Computed values

DFT-r2SCAN predicts that Zn2AuInO4 (R3m) has a density of 7.95 g/cm^3, an energy relative to competing phases of 10 meV/atom and a cohesion energy of 3.92 eV/atom.
DFT-r2SCAN predicts that ScGa3O6 (R-3m) has an E_form of -2.45 eV/atom.
r2SCANh predicts that BaTiS3 (P2_1/c) has a mean atomic volume of 23.7 Å³/atom. Experiment gives BaTiS3 (P63/mmc) a volume of 22.92 Å³/atom (diffraction).
DFT-r2SCAN predicts that the (010) surface of VCrCo2Si2 (Pmn21) has a specific surface energy of 2.60 J/m2.
DFT-r2SCAN predicts that Mn2Co (I4/mmm) has a density of 7.45 g/cm^3, a cohesion energy of 3.96 eV/atom and a Fermi-level density of states of 0.151 per eV per atom.
r2SCAN+rVV10 predicts that Fe2NbSb (P3m1) has an E_form of -0.18 eV/atom.
r2SCAN+rVV10 gives Cu5AgP2 (R3m) an E_form of 0.07 eV/atom.
r2SCAN+rVV10 gives TcCCl7 (P-1) an E(lowest non-FM order) − E(FM) of -4 meV per magnetic atom.
DFT-r2SCAN gives BaMnO2 (Pna2_1) a maximum atomic magnetic moment μ_max of 3.75 Bohr magnetons, a saturation magnetization of 0.00 T and an E(lowest non-FM order) − E(FM) of -129 meV per magnetic atom.
r2SCANh predicts that B2 SrO has a calculated VBM–CBM gap of 4.14 eV. When SrO (Fm-3m) is measured, the band gap is 5.7 eV.
DFT-r2SCAN predicts that Ba2NiAs2 (P6_3/mmc) has an E_form of -0.85 eV/atom.
DFT-r2SCAN gives Fe6BeSi (P-6m2) a mean atomic volume of 11.1 Å³/atom.